Computed values

At the HSEsol level, NaS4SiY (No. 40) shows a calculated least direct gap of 3.59 eV and a density of 3.04 g/cm³.
According to HSE06 hybrid DFT, Ca5I2Se4 (No. 160) has a calculated least direct gap of 3.98 eV.
At the HSE06 hybrid DFT level, Bi2Li8O7 (No. 8) shows a calculated least direct gap of 4.27 eV.
At the HSEsol level, Cs2S5Si2 (No. 121) shows a calculated least direct gap of 3.79 eV, a density of 2.90 g/cm³ and an energy above competing phases of 28 meV/atom.
At the r2SCAN+rVV10 level, BrNi2O4Sr (No. 11) shows a calculated least direct gap of 0.46 eV.
At the DFT (PBE) level, Cl5Cs4 (No. 65) shows a calculated least direct gap of 2.61 eV.
At the HSEsol level, CdCl2Cs2I2 (No. 139) shows a calculated least direct gap of 3.47 eV, a calculated band gap with spin-orbit coupling of 3.14 eV, a density of 4.41 g/cm³ and an energy above competing phases of -5 meV/atom.
According to HSE06 hybrid DFT, RuSnW (No. 216) has a calculated least direct gap of 1.13 eV.
At the HSE06 hybrid DFT level, Bi6Cd3Cl8Te2 (No. 12) shows a calculated least direct gap of 1.49 eV.
According to HSE06 hybrid DFT, Sc2ZrCl4 (P21/m) has a calculated least direct gap of 0.66 eV.
According to HSE06 hybrid DFT, NbOBr3 (niobium(V) oxybromide) (No. 113) has a calculated least direct gap of 2.97 eV.
According to HSE06 hybrid DFT, FeKO (No. 139) has a calculated least direct gap of 1.02 eV.
At the HSE06 hybrid DFT level, AlF4HRb2 (No. 123) shows a calculated least direct gap of 7.26 eV.
At the HSE06 hybrid DFT level, BrO2Pa (No. 63) shows a calculated least direct gap of 3.89 eV.
At the DFT (PBE) level, LiZrPtIn (F-43m) shows a calculated least direct gap of 1.53 eV.
According to DFT (PBE), AcRbS2 (No. 166) has a calculated least direct gap of 2.97 eV.
According to HSE06 hybrid DFT, LaLi6Sb3 (No. 166) has a calculated least direct gap of 1.23 eV.
According to r2SCANh, Cu2S4TiZn (No. 82) has a calculated least direct gap of 1.95 eV and a density of 4.05 g/cm³.
According to HSE06 hybrid DFT, Rb2S3 (rubidium trisulfide) (No. 36) has a calculated least direct gap of 2.45 eV.
According to HSE06 hybrid DFT, As2NiRb2 (No. 62) has a calculated least direct gap of 2.04 eV.
At the HSE06 hybrid DFT level, BaBr4Pb (No. 13) shows a calculated least direct gap of 4.31 eV.
At the HSE06 hybrid DFT level, B2BeS4 (No. 121) shows a calculated least direct gap of 2.67 eV.
At the r2SCAN meta-GGA level, Li2ZrF6 (lithium hexafluorozirconate) (No. 15) shows a calculated least direct gap of 6.38 eV.
Experimentally, Cu2Se3Si (Cc) has a density of 5.237 g/cm³ (β, monoclinic, X-ray density). According to HSE06 hybrid DFT, Cu2Se3Si (No. 9) has a calculated least direct gap of 1.51 eV, a density of 5.15 g/cm³ and an energy above competing phases of -23 meV/atom.
At the HSE06 hybrid DFT level, Be4CMgN2 (No. 166) shows a calculated least direct gap of 4.90 eV.
As measured, TaSbO4 (Pna21) has a band gap of 3.7 eV (powder, diffuse reflectance). At the HSE06 hybrid DFT level, TaSbO4 (C2/c) shows a calculated least direct gap of 3.55 eV.
According to r2SCAN+rVV10, K4HgAs2 (R-3m) has a calculated least direct gap of 1.14 eV.
Experimentally, YCu3S3 (trigonal, P-3) has a band gap of 1.78 eV (conductivity) and a density of 4.9 g/cm³ (X-ray). According to HSE06 hybrid DFT, YCu3S3 (R-3) has a calculated least direct gap of 2.56 eV, a density of 5.00 g/cm³ and an energy above competing phases of -12 meV/atom.
According to DFT (PBE), Tl3VO4 (thallium(I) orthovanadate) (No. 160) has a calculated least direct gap of 2.97 eV.
At the DFT (PBEsol) level, CrH8Mg2 (No. 121) shows a calculated least direct gap of 1.93 eV.
According to HSEsol, Br5InK4 (No. 87) has a calculated least direct gap of 3.55 eV, a density of 3.18 g/cm³ and an energy above competing phases of 15 meV/atom.
At the HSE06 hybrid DFT level, ClCsI (No. 139) shows a calculated least direct gap of 3.54 eV.